Simulation summary

Ba4CdSb3O12 (space group Im-3m), (411) surface by DFT (PBEsol) -> E_surf 0.86 J/m2
rock-salt CdS (space group Fm-3m) by r2SCAN meta-GGA -> volume per atom 20.3 Å³ per atom; vs experimental value: CdS (F-43m): volume = 24.81 Å³/atom (diffraction)
Ti2Re (space group I4/mmm) by r2SCAN meta-GGA -> theoretical density 9.73 g/cm3, energy above the lowest-energy combination of other phases 19 meV per atom, cohesive energy 5.96 eV per atom, total DOS at the Fermi energy 0.55 per eV per atom
Na4NpO5 (space group I4/m) by r²SCAN+U -> total magnetic moment per atom 0.00 Bohr magnetons per atom
La4AlS3 (space group Pm-3m) by r2SCAN meta-GGA -> volume per atom 27.4 Å³ per atom
Si6P (space group Pnma) by r2SCAN meta-GGA -> formation energy from the elements 0.04 eV per atom
CuAuAl2Te4 (space group I-4), temperature: 300 by derived from AMSET without the carriers' screening of phonons (r²SCAN's bands fitted to HSE06's, with spin-orbit coupling), and from the phonons' Boltzmann equation (r²SCAN+rVV10) -> peak dimensionless figure of merit for electron carriers at 300 K with the calculated phonon thermal conductivity κ_ph 0.12
NiGaAlO4 (space group Imma) by r²SCAN+U+rVV10 -> shear modulus of elasticity 105 GPa, modulus of elasticity in tension 272 GPa
ordered LaIn0.5Ga0.5O3 (space group P21/c) by HSE06 hybrid DFT -> formation energy from the elements -2.68 eV per atom
KSrBi (space group Pnma), (100) surface by r²SCAN+rVV10 -> VBM depth below vacuum 2.84 eV
Ba3Pt4As4 (space group Immm), (015) surface by r2SCAN meta-GGA -> E_surf 0.66 J/m2
ordered Ge0.75Si0.25S2 (space group P-4) by HSE06 with spin-orbit coupling where it matters, at 300 K -> density of states effective mass of holes calculated with the HSE06 hybrid functional 1.51 m0
ordered Ag4Br0.5Cl0.5 (space group Amm2) by r2SCAN meta-GGA -> formation energy from the elements -0.16 eV per atom
Sc3Au3SnGe2 (space group P3m1), gap: HSE06, wavelength: 365, period: 100, width: 30, height: 150 by Meep, on r²SCAN with the gap of HSE06 -> wire-grid polarizer extinction ratio at 365 nm 36.5 dB, wire grid polarizer transmission (365 nm) 64 %
Na5Ca2N (space group R-3m) by r²SCAN+rVV10 -> formation energy from the elements -0.34 eV per atom
ordered In0.5Ga1.5O3 (space group Cm), temperature: 300, carriers: electrons, doping: 19 by r2SCAN meta-GGA -> ratio of the maximum n-type power factor along the best axis to the worst-axis power factor at the same carrier concentration (AMSET, 300 K) 1.0, maximum n-type thermoelectric figure of merit at 300 K for an assumed κ_L 0.09, deformation potential constant E_1 for electrons 6.4 eV, high-frequency dielectric constant ε_∞ used in the AMSET calculation 3.9, static dielectric constant used in AMSET 10.9, effective polar optical phonon energy ħω_po 61 meV